DFT results

formula	space group	functional	result	experimental value
GaNi₂O₄	Fd3̄m	r2SCAN+U	number of electrons in occupied 3d states per Ni atom 8.1; DOS-weighted average of E − E_F over occupied Ni 3d states -3.05 eV; number of electrons in occupied 4s states per Ga atom 0.5; DOS-weighted average of E − E_F over occupied Ga 4s states -6.54 eV; number of electrons in occupied 4p states per Ga atom 0.7; DOS-weighted average of E − E_F over occupied Ga 4p states -4.59 eV	-
IrPdBi₂O₈	P2/m	HSE06	computed band gap E_g 0.00 eV	-
MnBaBr₄	I4₁/amd	r2SCAN+U+rVV10	number of electrons in occupied 5p states per Ba atom 6.0; occupied Ba 5p band centre relative to the VBM -11.35 eV; number of electrons in occupied 3d states per Mn atom 5.2; occupied Mn 3d band centre relative to the VBM -2.65 eV; number of electrons in occupied 4p states per Br atom 5.7; occupied Br 4p band centre relative to the VBM -1.30 eV	-
CoSnAs	Pmn21	r2SCAN	As-site V_zz -13.1 ×10²¹ V/m²; asymmetry parameter of the electric field gradient at As 0.47; absolute value of the nuclear quadrupole coupling constant of arsenic 98.2 MHz; max. NQR freq. (As) 50.9 MHz	-
Sc₅Ge₂Bi	I4/mcm	r2SCAN	absolute value of the nuclear quadrupole coupling constant of bismuth 34.0 MHz; max. NQR freq. (Bi) 5.66 MHz	-
La2MnPd3P4	P-4m2	r2SCAN	La-site V_zz 1.20 ×10²¹ V/m²; asymmetry parameter of the electric field gradient at La 0.53; absolute value of the nuclear quadrupole coupling constant of lanthanum 5.97 MHz; max. NQR freq. (La) 1.24 MHz; Mn-site V_zz 0.67 ×10²¹ V/m²; asymmetry parameter of the electric field gradient at Mn 0.00	-
AlPt₃Ni	Cmcm	r2SCAN	relative change in magnetic moment per unit volumetric strain, (dM/M)/(dV/V) 1.34; B 229 GPa	-
RuZr₆Se₂	P6̄2m	r2SCAN	average partial charge on zirconium by Bader partitioning 0.93 e; average partial charge on ruthenium by Bader partitioning -2.32 e; average partial charge on selenium by Bader partitioning -1.62 e	-
CoV2O6	P21/c	r2SCAN+U	stiffness coefficient c44 75.4 GPa; stiffness coefficient c55 79.3 GPa; stiffness coefficient c66 20.5 GPa; stiffness coefficient c15 -7.5 GPa; stiffness coefficient c25 -11.2 GPa; stiffness coefficient c35 -6.1 GPa	-
CuPt₆Fe	P4/mmm	r2SCAN	magnetization 0.46 T; spin polarisation at the Fermi level 2 %	CuPt6Fe (alloy, Pm-3m): saturation moment per atom = 0.5125 μB (5 K, SQUID magnetization at 5 T)
W₅Ta	Cmmm	r2SCAN	volume-normalized absorption cross section of a small nanosphere in water (400–700 nm) 11 μm²/μm³; volume-normalized absorption cross section of a small nanosphere in water (700–1350 nm) 4.4 μm²/μm³	-
In₃FeSc₄	P4/mmm	r2SCAN	maximum sphere-projected spin moment 2.31 Bohr magnetons	-
Sc₅Si₄	Pnma	r2SCAN	bulk modulus 94 GPa	-
CoCaP	P4/nmm	r2SCAN	Curie temperature (Tc) 119 K; magnetic transition temperature from mean-field theory (MFT) 161 K; Curie-Weiss temperature θ_CW 161 K; spin wave (SW) bandwidth W_SW 252 meV	-
Y2PtSi2	P4/mbm	r2SCAN	nearest-neighbour Si–Si distance 2.46 Å; Pt–Si nearest-neighbor distance 2.52 Å; Y–Si nearest-neighbor distance 2.88 Å	-
BaCaAu10	Pmmm	r2SCAN	average partial charge on barium by Bader partitioning 1.41 e; average partial charge on calcium by Bader partitioning 1.53 e; average partial charge on gold by Bader partitioning -0.29 e	-
Co2Ni5	C2/c	r2SCAN	g(E_F) 1.10 per eV per atom	-
AuRuP₂O₈	P1̄	r2SCAN	heat of formation -1.59 eV/atom	-
NaK₅Cl₆	C2/m	r2SCAN+rVV10	Na-site V_zz -0.046 ×10²¹ V/m²; asymmetry parameter of the electric field gradient at Na 0.30; absolute value of the nuclear quadrupole coupling constant of sodium 0.116 MHz; max. NQR freq. (Na) 0.059 MHz	-
MoZrB₃	Cmcm	r2SCAN	average atomic basin volume of zirconium from Bader analysis 11.1 Å³; average atomic basin volume of molybdenum from Bader analysis 13.4 Å³; average atomic basin volume of boron from Bader analysis 8.9 Å³	-
Zn₂CuMgSr₂	Ibam	r2SCAN	crystal density 4.16 g/cm3	-
V2IrSi	Immm	r2SCAN	ħω_p 4.83 eV; v_F,rms 4.67 ×10⁵ m/s; product of resistivity and mean free path 10.7 ×10⁻¹⁶ Ω m²; lowest Drude plasma frequency 3.04 eV; highest plasma frequency ω_p in any direction 5.82 eV; electrical resistivity times electron mean free path (ρ·λ) for transport along the best axis 7.84 ×10⁻¹⁶ Ω m²	-
AgIr₃La₂Sb₄	P4̄m2	r2SCAN	Fermi-level DOS projected onto La 5d orbitals (per eV per La atom) 0.49; Fermi-level DOS projected onto La 4f orbitals (per eV per La atom) 0.11; Fermi-level DOS projected onto Ir 5d orbitals (per eV per Ir atom) 0.47; Fermi-level DOS projected onto Ag 4d orbitals (per eV per Ag atom) 0.070; Fermi-level DOS projected onto Sb 5s orbitals (per eV per Sb atom) 0.046; Fermi-level DOS projected onto Sb 5p orbitals (per eV per Sb atom) 0.26	-
SrIr6In6	Immm	r2SCAN	volume-normalized absorption cross section of a small nanosphere in water (400–700 nm) 21 μm²/μm³; volume-normalized absorption cross section of a small nanosphere in water (700–1350 nm) 5.4 μm²/μm³	-
HgH₄TeO₆	Pna2₁	r2SCAN+rVV10	energy offset between the first and second valence bands 0.00 eV	-
Bi₃Y₄As	Cmmm	r2SCAN+rVV10	g(E_F) 0.12 per eV per atom	-
Zn₃V₄Hf₂C₃	C2/c	r2SCAN	V–C nearest-neighbor distance 1.99 Å; Hf–C nearest-neighbor distance 2.28 Å; nearest-neighbour Zn–Zn distance 2.60 Å	-
InRh₅Nb₄	P4/mmm	r2SCAN	number of electrons in occupied 4d states per Nb atom 4.1; DOS-weighted average of E − E_F over occupied Nb 4d states -2.51 eV; number of electrons in occupied 4d states per Rh atom 8.2; DOS-weighted average of E − E_F over occupied Rh 4d states -2.90 eV; number of electrons in occupied 5s states per In atom 1.0; DOS-weighted average of E − E_F over occupied In 5s states -6.76 eV	-
Na2Ti2Sb2O	I4/mmm	r2SCAN	number of electrons in occupied 2p states per O atom 5.0; DOS-weighted average of E − E_F over occupied O 2p states -6.00 eV	-
Mg₃Cu₂Cl₈	C2/m	HSE06	computed band gap E_g 4.66 eV	-
C₂₀H₁₃BrO₅	P1̄	r2SCAN+rVV10	heat of formation -0.16 eV/atom	-
Pd4Si	Cmmm	r2SCAN	volume-normalized absorption cross section of a small nanosphere in water (400–700 nm) 18 μm²/μm³; volume-normalized absorption cross section of a small nanosphere in water (700–1350 nm) 6.2 μm²/μm³	-